We ran LDA on Li12BiSb3 (space group Pm-3m) and found that its average volume per atom is 17 Å3/atom. We ran N12 on chalcopyrite zinc tin antimonide and found that its average volume per atom is 31 Å3/atom. When open-framework silicon (Si24) is calculated with GFN1-xTB (tight binding), the average volume per atom is 24 Å3/atom. As measured, Si (Fd-3m) has a volume of 20.02 Å³/atom (diffraction). When γ-TiCu (space group P4/nmm) (ε_biax = -2.4% in the (100) plane) is calculated with PET-OMAD-S (machine-learned potential), the average volume per atom is 14 Å3/atom. Experimentally, unstrained TiCu (P4/nmm) has a volume of 14.22 Å³/atom (diffraction). When MgZrN2 (space group R-3m) (at a pressure of 10 GPa) is calculated with rSCAN, the average volume per atom is 11 Å3/atom. When barium diselenide (space group C2/c) is calculated with PET-OMAD-S (machine-learned potential), the average volume per atom is 32 Å3/atom. Measurements on BaSe2 (C2/c) find a volume of 33.10 Å³/atom (diffraction). We ran optB88-vdW on Hg4S3Te (space group Pmn21) and found that its average volume per atom is 28 Å3/atom. When RuRh4Ga5 (space group P4/mmm) is calculated with SevenNet-0 (machine-learned potential), the average volume per atom is 14 Å3/atom. When Au5Ge (space group P-1) is calculated with r2SCAN, the average volume per atom is 18 Å3/atom. We ran rev-vdW-DF2 on SrGaSn3 (space group I4mm) (remark: doubtful: this method may have relaxed the cell to another structure than the given one) and found that its average volume per atom is 30 Å3/atom. When Pt2Pd (space group I4/mmm) is calculated with HSE06, the average volume per atom is 15 Å3/atom. When Cu2CdTiS2Se2 (space group Fmm2) is calculated with HISS, the average volume per atom is 22 Å3/atom. When HgCd4SeTe4 (space group R3m) (ε_biax = +1.5% in the (0001) plane) is calculated with r2SCAN, the average volume per atom is 35 Å3/atom. We ran HSE06+D3(BJ) on Bi4SOSe2Cl4 (space group Cm) and found that its average volume per atom is 26 Å3/atom. When Zr6PtAl2 (space group P-62m) is calculated with vdW-DF3-opt2, the average volume per atom is 21 Å3/atom. When PtNi5 (space group P-6m2) (ε_biax = -1.5% in the (0001) plane) is calculated with PET-OMat-S (machine-learned potential), the average volume per atom is 12 Å3/atom. We ran HSE06 on CsK2BiF6 (space group R3) (at 1.5 GPa) and found that its average volume per atom is 21 Å3/atom. When germanium diselenide (space group P41212) is calculated with HSE06, the average volume per atom is 28 Å3/atom. We ran HSE06 on CuAl (space group P4/mmm) (remark: doubtful: this method may have relaxed the cell to another structure than the given one) and found that its average volume per atom is 13 Å3/atom. Measurements on CuAl (C2/m) find a volume of 14.03 Å³/atom (diffraction). When Lu2InSn3O6 (space group C2/m) (-2% biaxial strain in the (010) plane) is calculated with HSE06, the average volume per atom is 16 Å3/atom. We ran PET-OMat-S (machine-learned potential) on Sc3RuLi2 (space group P4/mmm) and found that its average volume per atom is 21 Å3/atom. When CaMgAu2Ga (space group F222) is calculated with MS1, the average volume per atom is 21 Å3/atom. We ran HSE06 on NbMo2C2 (space group R-3m) and found that its average volume per atom is 12 Å3/atom. We ran PBEsol on molybdenum dinitride (space group P-6m2) and found that its average volume per atom is 9 Å3/atom. We ran r2SCAN on perovskite KZnF3 (space group Pm-3m) (-1.5% biaxial strain in the (001) plane) and found that its average volume per atom is 13 Å3/atom. When unstrained KZnF3 (Pm-3m) is measured, the volume is 13.29 Å³/atom (diffraction). We ran PBEsol+D3(BJ) on Li2O (space group Fm-3m) (-1% uniaxial strain along [001]) and found that its average volume per atom is 8 Å3/atom. When unstrained Li2O (Fm-3m) is measured, the volume is 8.26 Å³/atom (diffraction). When barium disilicide (space group P6/mmm) is calculated with SevenNet-0 (machine-learned potential), the average volume per atom is 26 Å3/atom. As measured, it has a volume of 26.87 Å³/atom (diffraction). When Cs4KCuO2Te (space group P4/mmm) is calculated with r2SCAN, the average volume per atom is 36 Å3/atom. When antiperovskite Na3SeH is calculated with r2SCAN, the average volume per atom is 18 Å3/atom. When In3AlP2As2 (space group P3m1) (-4.5% uniaxial deformation along [1-100]) is calculated with GFN1-xTB (tight binding), the average volume per atom is 25 Å3/atom. We ran SOGGA on Al5N3O3 (space group Pmm2) and found that its average volume per atom is 11 Å3/atom. We ran r2SCAN on P4Se3O4 (space group Amm2) and found that its average volume per atom is 20 Å3/atom.